- Cu5Rh in No. 155: r2SCAN+rVV10 atomic volume 12 A^3/atom
- SnSi2O6 in No. 21, under biaxial strain of -1.2% in the (001) plane: rigid-ion Morse (force field) atomic volume 17 A^3/atom
- β-HgS in F-43m: r2SCAN meta-GGA atomic volume 26 A^3/atom; vs experiment: volume = 25.05 Å³/atom (diffraction)
- gadolinium trihydride in No. 194, under biaxial strain of -2% in the (0001) plane: DFT (PBEsol) atomic volume 9 A^3/atom; vs experiment: unstrained GdH3 (P-3c1): volume = 10.13 Å³/atom (diffraction)
- Co2VY2 in No. 71: r2SCAN meta-GGA atomic volume 18 A^3/atom
- Ga2Pt4CdMg in No. 65: DFT (PBEsol) atomic volume 15 A^3/atom
- Pd3Cu2In2 in R-3m, +1% biaxial strain in the (0001) plane: HSE06 hybrid DFT atomic volume 16 A^3/atom
- AlAuTi in No. 194, under biaxial strain of +0.75% in the (10-10) plane: PET-OMat-S (machine-learned potential) atomic volume 17 A^3/atom
- CuNiY in No. 51, under biaxial strain of +2% in the (100) plane: r2SCAN meta-GGA atomic volume 18 A^3/atom
- C6H15N3O7 in P21, at 3 GPa: r2SCAN+D3(BJ) atomic volume 7 A^3/atom; vs experiment: C6H15N3O7 (P21) at ambient pressure: volume = 8.83 Å³/atom (293 K, diffraction)
- In3PBi2 in No. 123: HSE06 hybrid DFT atomic volume 26 A^3/atom
- SrMn2N3 in Cmcm: DFT (PBEsol) atomic volume 13 A^3/atom